DFT results

SnZrS3 (No. 62) / r2SCAN+D3(BJ) / volume: 23.9 Å³/atom; vs lab value: volume 23.63 Å³/atom (295 K, diffraction)
RbKLu2P2O (No. 107) / HSE06 / volume: 25.0 Å³/atom
Mg2Zn3S2O3 (No. 1) / r2SCANh / volume: 14.7 Å³/atom
RbAuSeS2 (No. 15) / PBEsol / volume: 26.9 Å³/atom
SrYAuSe2S (Pm) / r2SCAN / volume: 25.5 Å³/atom
Mg2Sc2Ag3 (No. 166) / r2SCAN+SOC / volume: 20.5 Å³/atom
KZnSb (No. 194) / HSE06 / volume: 31.8 Å³/atom; vs lab value: volume 31.24 Å³/atom (diffraction)
Cs4Se2Te3S (No. 1) / MACE-MPA-0 (machine-learned potential) / volume: 45.8 Å³/atom